Simulation summary

Crystal  Space group  Case  Theory  Remark  Result  experiment
SnBi2Te4  R-3m  -  rVV10  -  formation energy from the elements -0.25 eV/atom  formation enthalpy -170.5 kJ/mol (298 K, EMF)
Ca<sub>2</sub>Cd<sub>3</sub>Se<sub>4</sub>Te  Cm  -  CAM-B3LYP  -  calculated minimum vertical band gap 4.338 eV  -
SrGa2P2  R-3m  -  PBEsol+D3(BJ)  -  formation energy from the elements -0.70 eV/atom  -
Cs<sub>2</sub>SrCaBr<sub>6</sub>  Fm-3m  -  DFT-PBEsol  -  average volume per atom 38.3 A^3/atom  -
AgAlSiS<sub>4</sub>  I-4  -0.5% biaxial strain in the (001) plane  M06-HF  -  calculated minimum vertical band gap 9.193 eV  -
AgCu<sub>5</sub>Sn<sub>2</sub>  Amm2  -  hybrid DFT (HSE06)  doubtful  electronic density of states near the Fermi level (within about 0.2 eV) 0.216 states/eV per atom  -
Cu<sub>2</sub>ZnHfS<sub>4</sub>  I-42m  +1.6% biaxial strain in the (001) plane, other dimensions held  PBEsol+U  -  elastic strain energy 5.071 meV atom⁻¹; average in-plane normal stress (+ tensile, − compressive) 2.660 GPa  -
Cu<sub>2</sub>InAlSe<sub>3</sub>S  P1  -  hybrid DFT (HSE06)  -  lattice constant a 5.663 Å; unit-cell parameter b 5.657 Å; lattice parameter c 6.877 Å; volumetric mass density 4.962 g/cm^3; mean nearest-neighbour distance 2.364 Å  -
α-Ti  P63/mmc  +1% biaxial strain in the (10-10) plane  optB86b-vdW  -  average volume per atom 17.1 A^3/atom  unstrained Ti (P63/mmc): volume 17.66 Å³/atom (diffraction)
Cd4MgSeTe4  I-4m2  -  PET-OMAD-S (machine-learned potential)  without LO-TO splitting  highest-frequency Γ mode without LO–TO splitting 270 cm⁻¹  -
Ni<sub>2</sub>CuZn<sub>5</sub>  I4/mmm  -  vdW-DF-cx  -  average volume per atom 12.0 A^3/atom  -
Y<sub>3</sub>ScC<sub>2</sub>Se<sub>2</sub>  P3m1  -  PET-OMat-S (machine-learned potential)  -  elastic stiffness constant C<sub>44</sub> 69.25 GPa; Hill-averaged Poisson ratio 0.220; aggregate compressional wave velocity V<sub>P</sub> 6.019 km s⁻¹; v<sub>t</sub> (polycrystal) 3.605 km s⁻¹; Debye temperature (elastic) 442.2 K  -
La2CaAl  P4/mmm  -  MACE-MPA-0 (machine-learned potential)  without LO-TO splitting  highest-frequency Γ mode without LO–TO splitting 191 cm⁻¹  -
wurtzite AlN  P63mc  -  DD-r2SCANH  -  calculated band gap 6.67 eV  band gap 6.2 eV (adamantine, 300 K)
Ag8SF6  R-3  -  DFT (r2SCAN)  without LO-TO splitting  highest-frequency Γ mode without LO–TO splitting 354 cm⁻¹  -
half-Heusler NbRuSb  -  -  DFT (r2SCAN)  -  lattice constant a 6.162 Å; volumetric mass density 8.962 g/cm^3; mean nearest-neighbour distance 2.668 Å  a = 6.137 Å (experimental value quoted from Evers et al.)